{"compound": "BaAl4O7", "space_group": "#163", "method": "r2SCAN+rVV10", "average volume per atom [Å³/atom]": 12}
{"compound": "Mg2TiS4", "space_group": "#65", "method": "DFT-r2SCAN", "average volume per atom [Å³/atom]": 19}
{"compound": "CPN3", "space_group": "#167", "method": "DFT-HSE06", "average volume per atom [Å³/atom]": 7}
{"compound": "(NO2)BF4", "space_group": "#160", "measured": "(NO2)BF4 (P21/c): volume = 12.36 Å³/atom (100 K, diffraction)", "method": "optB86b-vdW", "average volume per atom [Å³/atom]": 13}
{"compound": "Ca3In4N3", "space_group": "#139", "method": "r2SCAN+rVV10", "average volume per atom [Å³/atom]": 19}
{"compound": "sodium hexafluoroyttrate", "space_group": "#31", "system": "spin polarisation off", "method": "DFT-r2SCAN", "average volume per atom [Å³/atom]": 13}
{"compound": "ordered W0.5Mo0.5O3", "space_group": "#11", "method": "r2SCAN+D4", "average volume per atom [Å³/atom]": 14}
{"compound": "Na2SnSeCl2", "space_group": "#129", "method": "r2SCAN+rVV10", "average volume per atom [Å³/atom]": 25}
{"compound": "NaCaTi2VSiO10", "space_group": "#5", "method": "DFT-r2SCAN", "average volume per atom [Å³/atom]": 12}
{"compound": "double perovskite Ba2MgTeO6", "method": "DFT-r2SCAN", "average volume per atom [Å³/atom]": 13}
{"compound": "Th2N2Se", "space_group": "#164", "method": "DFT-r2SCAN", "average volume per atom [Å³/atom]": 20}
{"compound": "Zr2Se3", "space_group": "C2/c", "method": "DFT-r2SCAN", "average volume per atom [Å³/atom]": 23}